We ran r2SCAN+rVV10 on sodium hexafluorobismuthate (R$\bar{3}$) and found that its volume is 14.7 Å3/atom. Measurements on it find a volume of 16.36 Å³/atom (diffraction).
We ran DFT-r2SCAN on Ti3Nb2Ge3 (P21/m) and found that its volume is 16.1 Å3/atom.
We ran DFT-r2SCAN on Zr3Ni3CuSn3 (P3m1) and found that its volume is 17.8 Å3/atom.
When defect chalcopyrite zinc indium selenide is calculated with r2SCAN+rVV10, the volume is 26.8 Å3/atom. Experimentally, it has a volume of 26.60 Å³/atom (diffraction).
We ran vdW-DF-cx on IF5 (Cm) and found that its volume is 17.5 Å3/atom. In experiments on IF5 (C2/c), the volume is 15.91 Å³/atom (diffraction).
When the Ca-Ni-Cu compound Ca$_{3}$NiCu$_{2}$ (Cmcm) is calculated with DFT-PBE, the volume is 23.4 Å3/atom.
When tetragonal Mo2B (I4/mcm) is calculated with r2SCAN+rVV10, the volume is 12.1 Å3/atom. In the lab, it shows a volume of 12.15 Å³/atom (diffraction).
We ran DFT-r2SCAN on strontium platinum phosphide (SrPtP) (P2$_{1}$/c) and found that its volume is 23.2 Å3/atom.